| formula | symmetry | lab value | theory | result |
|---|---|---|---|---|
| F5K2V | No. 71 | - | r2SCAN+U | calculated least direct gap 1.98 eV |
| Br6CePt | No. 12 | - | HSE | calculated least direct gap 1.62 eV; calculated band gap with spin-orbit coupling 1.45 eV; calculated least direct gap with spin-orbit coupling 1.46 eV |
| AlBiO3 | No. 14 | - | r²SCAN | calculated least direct gap 3.67 eV; calculated band gap with spin-orbit coupling 3.17 eV |
| AuBr6Cs2Mn | No. 139 | - | HSE | calculated least direct gap 1.02 eV; calculated band gap with spin-orbit coupling 0.90 eV |
| Cu2O5Y2 | No. 62 | - | HSE | calculated least direct gap 2.49 eV |
| Rb4ZnF6 | R-3c | - | HSE | calculated least direct gap 6.96 eV; calculated band gap with spin-orbit coupling 6.93 eV |
| Ba3O6Te | No. 225 | - | HSE | calculated least direct gap 5.35 eV; calculated band gap with spin-orbit coupling 5.35 eV; calculated least direct gap with spin-orbit coupling 5.35 eV |
| ordered SiSe1.5S0.5 | No. 8 | - | GW (G₀W₀@r2SCAN) | calculated least direct gap 4.07 eV; quasiparticle weight at valence top 0.78; quasiparticle weight at conduction bottom 0.80; calculated band gap with spin-orbit coupling 3.81 eV; calculated least direct gap with spin-orbit coupling 4.07 eV |
| GeNa4P4Sr2 | No. 9 | - | HSE | calculated least direct gap 1.34 eV; calculated band gap with spin-orbit coupling 1.34 eV |
| CoCrFe2P2 | No. 26 | - | HSE | calculated least direct gap 0.46 eV |
| GdI6In | No. 5 | - | HSE | calculated least direct gap 2.45 eV; calculated band gap with spin-orbit coupling 2.10 eV |
| Ca2K3O6Pu | No. 12 | - | HSE | calculated least direct gap 3.19 eV |
| C6H16FeN2O6P2 | No. 2 | - | HSE | calculated least direct gap 3.41 eV; calculated band gap with spin-orbit coupling 3.39 eV |
| MoTe2 | No. 187 | MoTe2 (2H hexagonal, P63/mmc): band gap = 0.83 eV; MoTe2 (P63/mmc): smallest direct gap = 1.06 eV (spectroscopic ellipsometry) | HSE | calculated least direct gap 1.49 eV; calculated band gap with spin-orbit coupling 1.24 eV; calculated least direct gap with spin-orbit coupling 1.26 eV |
| Ba2Cu2Eu2O11Ti2 | No. 123 | - | HSE | calculated least direct gap 0.16 eV |
| NbO5V | No. 62 | - | HSE | calculated least direct gap 3.32 eV; calculated band gap with spin-orbit coupling 3.26 eV |
| BaBiCu | No. 194 | - | HSE | calculated least direct gap 0.31 eV; calculated band gap with spin-orbit coupling 0.00 eV |
| CeNaO2 | No. 141 | - | r2SCAN+U | calculated least direct gap 1.20 eV |
| CrF6GaIn | No. 5 | - | HSE | calculated least direct gap 3.73 eV |
| PoRb4S | No. 166 | - | HSE | calculated least direct gap 2.27 eV; calculated band gap with spin-orbit coupling 1.66 eV; calculated least direct gap with spin-orbit coupling 1.66 eV |
| H5RuY | No. 71 | - | HSE | calculated least direct gap 2.48 eV; calculated band gap with spin-orbit coupling 1.19 eV |
| Ge2N2O | No. 9 | - | HSE | calculated least direct gap 4.29 eV; calculated band gap with spin-orbit coupling 4.07 eV |
| NaO3PuRb | No. 11 | - | HSE | calculated least direct gap 3.24 eV |
| Ag2CeO2Te2U | No. 99 | - | HSE | calculated least direct gap 0.96 eV |